## pyrochlore La2Hf2O7 (space group Fd-3m, no. 227)
r2SCAN results
cell volume per atom: 14.2 Å³/atom

## Mn2Cr5O12 (space group P-1)
r²SCAN+U results
cell volume per atom: 9.8 Å³/atom

## TiTaNb2 (space group Fm-3m)
PBE results
bulk modulus: 159 GPa

## Pd5Pb3 (space group C2/c, no. 15)
r2SCAN results
ρ: 12.63 g/cm³
signed distance to the hull of all other phases (positive above): 10 meV atom⁻¹
energy of cohesion: 3.91 eV atom⁻¹
DOS(EF): 0.54 per eV per atom

## LiCuZr2S4 (space group P2/m, no. 10)
r2SCAN results
E_form: -1.47 eV atom⁻¹

## K2BaCl4 (space group I-42d, no. 122)
PBE results
E_form: -2.25 eV atom⁻¹

## Pb(OH)I (space group C2/m, no. 12)
r2SCAN results
calculated VBM–CBM gap: 2.69 eV

## LiIr (space group P63/mmc, no. 194)
r2SCAN results
cell volume per atom: 13.3 Å³/atom
lab value: LiIr (P-6m2): volume = 13.36 Å³/atom (diffraction)

## elpasolite K2NaScF6 (space group Fm-3m)
r²SCAN+rVV10 results
total magnetic moment per atom: 0.00 μB per atom

## CsSrSb (space group P4/nmm, no. 129)
PBE results
cell volume per atom: 49.0 Å³/atom

## Li3PS4 (space group I41, no. 80)
r2SCAN results
E_form: -0.96 eV atom⁻¹

## NaGdF4 (space group P3, no. 143)
PBE results
total magnetic moment per atom: 0.39 μB per atom

## Mg2MnAs2 (space group Ibam, no. 72)
PBE results
total magnetic moment per atom: 0.00 μB per atom

## Li4GdAs2 (space group R-3m, no. 166)
r²SCAN+rVV10 results
E_form: -0.96 eV atom⁻¹

## La2MnI (space group P-6m2, no. 187)
PBE results
ρ: 6.05 g/cm³
energy of cohesion: 3.63 eV atom⁻¹
DOS(EF): 1.21 per eV per atom

## NaLu2AuO4 (space group P-3m1, no. 164)
DD-r²SCANH with spin-orbit coupling results
smallest vertical gap relative to the band gap Eg, both from DD-r2SCANH: 0.00 eV